Q: What does rev-vdW-DF2 give for TiTe3 (titanium tritelluride) in P21/m?
A: The atomic volume is 26.9 Å³ per atom.

Task: estimate the GW (G0W0@HSE06) result for RbBiCl6 in R-3m.
Answer: calculated lowest direct bandgap 3.573 eV

Q: What does r2SCAN give for Y2PdMn3Ga4 in P-4m2?
A: The stiffness matrix element C13 is 82.59 GPa, the stiffness matrix element C33 is 108.9 GPa, the stiffness matrix element C44 is 40.21 GPa, the largest local spin magnetic moment μ_spin is 4.038 μB, the ν (Hill average) is 0.357 and the polycrystalline longitudinal sound velocity is 4.349 km/s.

Task: estimate the rev-vdW-DF2 result for ScGeTe4 in Cmc21 (under 3 GPa).
Answer: DOS near EF (about ±0.4 eV) 0.419 states/eV per atom

Q: What does GW (G0W0@HSE06) give for Si3H12AlN in R3m?
A: The calculated E_gap is 7.54 eV.

Task: estimate the PBEsol result for MgRhCo2C in P4/mmm (+0.75% biaxial strain in the (001) plane).
Answer: cell parameter a 3.777 Å, c-axis lattice parameter 3.988 Å, mass per unit volume 7.502 g/cm^3, mean distance to the closest neighbouring atom 2.066 Å, min. C–1NN distance 1.889 Å and maximum first-shell C–neighbour separation r_max 1.994 Å

Task: estimate the PBEsol result for AgIn3As2Te2 in P-4m2.
Answer: ΔHf -0.20 eV/atom

Q: What does GW (G0W0@r2SCAN) give for chalcopyrite CuGaS2 in I-42d (+1.5% uniaxial strain along [100], other dimensions held)?
A: The calculated E_gap is 1.60 eV.
Measurements on unstrained CuGaS2 (I-42d) find a band gap of 2.43 eV.

Q: What does HSE06+D3 give for AlGa7Se5S3 in P3m1?
A: The atomic volume is 24.0 Å³ per atom.

Q: What does r2SCAN give for Ag2SrSi2 in I4/mmm ((001)-plane biaxial strain: +1%)?
A: The cell parameter a is 4.434 Å, the c-axis lattice parameter is 10.39 Å, the mass per unit volume is 5.846 g/cm^3, the mean distance to the closest neighbouring atom is 2.655 Å, the min. Ag–1NN distance is 2.641 Å and the maximum first-shell Ag–neighbour separation r_max is 2.641 Å.
In experiments on unstrained Ag2SrSi2 (I4/mmm), a = 4.38, c = 10.48 Å. In experiments on unstrained Ag2SrSi2 (ThCr2Si2 type, I4/mmm), the density is 5.94 g/cm³ (X-ray density, X-ray diffraction).

Q: What does HSE06 give for ZnZrMg in P4/nmm?
A: The calculated E_gap is 0.00 eV.

Task: estimate the PBEsol result for ordered Mg0.5Cd0.5Te in P-4m2.
Answer: bulk modulus K 39 GPa

Task: estimate the MACE-MPA-0 (machine-learned potential) result for Ag2SnS2Te in Cmc21.
Answer: atomic volume 27.9 Å³ per atom

Q: What does PBEsol give for AgNiBa4O8 in Cmmm (uniaxial strain ε = +1% along [100])?
A: The total magnetic moment per atom is 0.05 μB/atom.

Task: estimate the PBEsol result for PtTa8 in I4/mmm.
Answer: ΔHf -0.19 eV/atom

Q: What does HSE06+D3 give for Nb2FeS6 in Cm (uniaxial strain ε = +1.6% along [010])?
A: The atomic volume is 18.2 Å³ per atom.